Computed values

VFeBr6, sheet, -1.6% biaxial strain in its plane by SevenNet-l3i5 (machine-learned potential) (remark: not the ground state) -> strain energy per atom 2.186 meV per atom, avg. in-plane σ_2D (tension > 0) -0.497 N/m
NbPbO₃ (Pm3̄m) by PBE -> near-Fermi-level density of states (DOS, window half-width ≈ 0.2 eV) 0.404 states/eV per atom
VHf₁₁O₂₄ (Pmm2) by PBE -> total magnetic moment per atom 0.0 μ_B/atom
SrCaMn2O6 (Fm-3m) by PBE (remark: not the ground state) -> total magnetic moment per atom 0.6 μ_B/atom
K2CdZnBi2 (P-6m2) by WC (remark: doubtful) -> c44 10.11 GPa, ν (Hill average) 0.236, v_L (polycrystal) 2.757 km/s, aggregate shear-wave velocity V_S 1.620 km/s, Debye temperature Θ_D from the average sound velocity 164.6 K
Hf2SnSiO8 (Cmm2), +1.5% biaxial strain in the (010) plane, other dimensions held by PBE (remark: doubtful) -> strain energy per atom 8.067 meV per atom
Sn₅SbAs₆ (Cm), under biaxial strain of +1% in the (100) plane by PBE+D3(BJ) -> near-Fermi-level density of states (DOS, window half-width ≈ 0.4 eV) 0.390 states/eV per atom
Heusler SnFe₂Ti (Fm3̄m) by LDA -> minimum optical phonon frequency ω_min at the Γ point (imaginary modes negative) 240.1 cm⁻¹
AlBNAs (P6̄m2) by MACE-MPA-0+D3(BJ) (machine-learned potential) (remark: doubtful: it relaxed to a cell whose proportions differ from the given one's by over 8%) -> G_H 41.88 GPa, VRH Young's modulus 114.0 GPa, c11 364.1 GPa, c12 189.0 GPa, c13 72.86 GPa, c33 111.7 GPa
MoNbN₂ (P3̄m1) by PET-OMat-S (machine-learned potential) -> G_H 192.4 GPa, VRH Young's modulus 480.7 GPa, c11 491.8 GPa, c12 202.3 GPa, c13 202.9 GPa, c33 713.6 GPa
ReMoSe₂Te₂ (P3m1) by r2SCAN+D3(BJ) -> volume 23 A^3/atom
SbAsP₂Cl₂ (P6̄m2) by PBE+D3(BJ) -> theoretical density 3.734 g/cm^3, mean NN distance 2.636 angstrom, unit cell dimension a 3.826 angstrom, unit-cell parameter c 11.56 angstrom, As-site bond length averaged over the 6 nearest neighbours 2.484 angstrom
Pt₂Ti₂SiGe (P4̄m2), under biaxial strain of +1.6% in the (001) plane by GW (G₀W₀@PBE) -> calculated VBM–CBM gap 1.1 eV
copper aluminum telluride (R3̄m) by PBEsol (remark: doubtful: it includes the strain energy of another functional's geometry) -> formation energy per atom -0.1 eV/atom
wurtzite GaAs (P63mc) by PBEsol+D3(BJ) (remark: without LO-TO splitting) -> highest-frequency Γ mode without LO–TO splitting 276 cm⁻¹ [experiment: GaAs (P63mc): highest zone-centre phonon = 267 cm⁻¹ (nanostructure, Raman scattering at room temperature)]
MgZnO2 (Pmn21), -1.6% uniaxial strain along [001] by PBE -> unit cell dimension a 3.315 angstrom, lattice parameter b 11.44 angstrom, unit-cell parameter c 5.144 angstrom, theoretical density 4.145 g/cm^3, mean NN distance 1.989 angstrom, shortest bond length from O to its first coordination sphere 1.979 angstrom
SnSiGe₂O₈ (P1̄) by PBEsol (remark: doubtful: it includes the strain energy of another functional's geometry) -> formation energy per atom -1.9 eV/atom
Y2Bi2PCl (P3m1) by PBE+D3(BJ) -> formation energy per atom -0.8 eV/atom
TaRuO₄ (Cmmm) by SevenNet-l3i5 (machine-learned potential) (remark: without LO-TO splitting) -> highest-frequency Γ mode without LO–TO splitting 698 cm⁻¹
Al₂Ga₃InN₆ (R3), under biaxial strain of +3% in the (0001) plane by PBEsol -> direction-averaged hole mass m_h (harmonic mean) 0.474 m₀, strain energy per atom 24.14 meV per atom, mean biaxial stress (tension positive) 10.67 GPa
HZO (I4̄m2) by PBE (remark: doubtful: it includes the strain energy of another functional's geometry) -> formation energy per atom -3.5 eV/atom
AgCuCl₂ (P4̄m2), at a pressure of 1 GPa by PBE+D4 -> minimum optical phonon frequency ω_min at the Γ point (imaginary modes negative) -62.45 cm⁻¹
GeBi2Sb2Te7 (P3m1), +1.5% biaxial strain in the (0001) plane by rev-vdW-DF2 -> calculated VBM–CBM gap 0.2 eV
V₂WNbO₈ (Cmm2), non-spin-polarized by r2SCAN -> calculated VBM–CBM gap 0.0 eV